According to HSE, RbHg2InTe4 (space group I222) has a formation energy of -0.5 eV per atom.
At the v2-sregTM level, L10 NiPt (space group P4/mmm) shows a density of states within about 0.2 eV of the Fermi level of 1.052 states/eV per atom, a mean Fermi velocity of 3.942 10⁵ m/s, a spin polarisation near the Fermi level of -54.90 % and a largest spin moment on one atom of 0.798 μB. As measured, Ni0.5Pt0.5 (alloy, Fm-3m) has an ordered moment of 0.28 μB (for Ni, magnetic diffuse neutron scattering).